Simulation summary

Task: estimate the r2SCAN meta-GGA result for Al2SiS [I-42d, tetragonal].
Answer: bulk modulus K 72 GPa

Task: estimate the r2SCAN+U result for BaSrFe4O8 [Cmc21].
Answer: bulk modulus K 75 GPa

Task: estimate the r2SCAN meta-GGA result for Y3RhIr2ZnIn2 [Amm2].
Answer: bulk modulus K 115 GPa

Task: estimate the r2SCAN+rVV10 result for Ba2RhPdBi4 [Amm2].
Answer: bulk modulus K 57 GPa

Task: estimate the r2SCAN meta-GGA result for LuNi [Pnma, orthorhombic].
Answer: bulk modulus K 96 GPa

Q: What does r2SCAN meta-GGA give for Mg4Nb2O9 [P-3c1, trigonal]?
A: The bulk modulus K is 160 GPa.

Q: What does r2SCAN+rVV10 give for BaCaMgAsP [Cmc21]?
A: The bulk modulus K is 46 GPa.

Task: estimate the r2SCAN meta-GGA result for SrPdGa4 [Cmcm, orthorhombic].
Answer: bulk modulus K 65 GPa

Task: estimate the r2SCAN+U result for Ni2GeF8 [C2/m].
Answer: bulk modulus K 89 GPa

Q: What does r2SCAN+rVV10 give for Fr2PbBr2Cl2 [I4/mmm]?
A: The bulk modulus K is 19 GPa.

Task: estimate the r2SCAN meta-GGA result for Fe2AlB2 [Cmmm].
Answer: bulk modulus K 231 GPa
As measured, it has a bulk modulus of 162.4 GPa (298 K, mechanical resonance).

Q: What does r2SCAN meta-GGA give for Ti8InSb2 [C2/m, monoclinic]?
A: The bulk modulus K is 103 GPa.